DFT results

[r²SCAN+U] BrCoI [I212121]: D_calc = 4.18 g/cm3, ΔE vs. competing phases = 1 meV atom⁻¹
[r2SCAN] BiPd4Sb12 [Im-3]: mean atomic volume = 26 Å3/atom
[r²SCAN+rVV10] BiLaO2Te [I4mm]: mean atomic volume = 21 Å3/atom
[PBE] SiH [P-3m1]: D_calc = 1.21 g/cm3, ΔE vs. competing phases = 31 meV atom⁻¹, cohesive energy Ec = 3.38 eV per atom
[PBE] Co3Na2S6 [P-31m]: max. atomic moment = 0.17 μ_B, μ0M = 0.05 T, Fermi-level spin polarization magnitude = 46 %, E(lowest non-FM order) − E(FM) = 2 meV per magnetic atom
[r2SCAN] Rb2NaFe3O6 [I212121]: D_calc = 3.99 g/cm3, ΔE vs. competing phases = 44 meV atom⁻¹, cohesive energy Ec = 4.55 eV per atom
[HSE06] AuCs3Sn4 [P-4m2]: computed E_gap = 0.8 eV
[r²SCAN+rVV10] KMnO2 [Pmmn]: D_calc = 4.06 g/cm3, cohesive energy Ec = 4.55 eV per atom
[PBE] NiBeSi [Pnma], no spin: D_calc = 5.10 g/cm3, cohesive energy Ec = 4.66 eV per atom, DOS at the Fermi level = 0.26 per eV per atom
[r2SCAN] CsPtSn4 [I4/mcm]: formation energy per atom = -0.3 eV per atom
[HSEsol] Al2RaSe4 [P2/m]: formation energy per atom = -1.4 eV per atom
[r2SCAN] O4PtRh2 [Pmmn]: formation energy per atom = -0.7 eV per atom
[r2SCAN] F6MnPd2 [P42/mnm] (remark: the magnetic order is undecided): max. atomic moment = 4.00 μ_B, μ0M = 0.10 T, E(lowest non-FM order) − E(FM) = -132 meV per magnetic atom
[HSE06] NaSe4Tl2V [I-4]: computed smallest direct band-gap energy Eg,dir = 2.04 eV
[r²SCAN+rVV10] RhTe4 [Ccce]: formation energy per atom = 0.0 eV per atom
[r2SCAN] B2C2Sr [I4/mcm]: mean atomic volume = 12 Å3/atom
[LDA] antiperovskite HgMn3N: strain-induced net moment per magnetic atom at ε = 1% = 0.021 μ_B, net magnetization due to an applied strain of 1% = 11 mT, energy gain of the unstrained magnetic order over the lowest-energy collinear order = 26.7 meV per magnetic atom
[r²SCAN+rVV10] BiI3Se2Sn2 [P21/c]: formation energy per atom = -0.5 eV per atom
[r²SCAN+rVV10] F8SnTi [Amm2]: computed E_gap = 4.4 eV
[PBE] Al3NO3 [R-3m]: bulk modulus B = 211 GPa
[HSE06+D3] BiClO2Sr [Cmcm]: computed E_gap = 4.6 eV; vs expt.: band gap = 3.5 eV (powder)
[PBE] amakinite (FeH2O2), compare: mixture: equilibrium volume V0 (GGA-PBE) = 8.63 Å3/atom, formation energy (DFT-PBE) = -0.890 eV per atom, PBE maximum on-site magnetic moment = 3.43 μ_B; vs expt.: formation enthalpy = -568 kJ/mol, or -1.18 eV/atom (CdI2 type, 298 K); FeH2O2 (Cmcm): volume = 7.45 Å³/atom (diffraction)
[r2SCAN] Ba3GaSiH5 [R3m]: D_calc = 4.12 g/cm3, ΔE vs. competing phases = 33 meV atom⁻¹, cohesive energy Ec = 3.09 eV per atom
[r2SCAN] CrCuSe2 [P63mc]: mean atomic volume = 19 Å3/atom; vs expt.: CrCuSe2 (R3m): volume = 18.89 Å³/atom (diffraction)
[r²SCAN+rVV10] hexagonal Y(OH)3 [P63/m]: D_calc = 3.91 g/cm3, ΔE vs. competing phases = -28 meV atom⁻¹, cohesive energy Ec = 4.99 eV per atom; vs expt.: density = 3.81 g/cm³ (hexagonal)
[vdW-DF3-opt2] BrLuO [P4/nmm]: magnetization M = 0.0 μ_B/atom
[r2SCAN] Na2CdH4 [P21/m]: D_calc = 2.59 g/cm3, ΔE vs. competing phases = 47 meV atom⁻¹, cohesive energy Ec = 1.91 eV per atom
[r2SCAN] HfLuPt4Sn2 [P63/mmc]: formation energy per atom = -0.9 eV per atom
[r²SCAN+rVV10] TlCl [Pm-3m]: modulus of rigidity = 13 GPa, Young's modulus of elasticity = 35 GPa; vs expt.: shear modulus = 9.3 GPa, Young's modulus = 24 GPa
[PBE] As3AuK3Zn2 [P-62m]: formation energy per atom = -0.4 eV per atom
[r²SCAN+rVV10] TaMoTe4 [Pmma]: magnetization M = 0.0 μ_B/atom
[PBE] HfAu [P4/nmm]: D_calc = 15.85 g/cm3, ΔE vs. competing phases = -27 meV atom⁻¹, cohesive energy Ec = 5.27 eV per atom, DOS at the Fermi level = 0.51 per eV per atom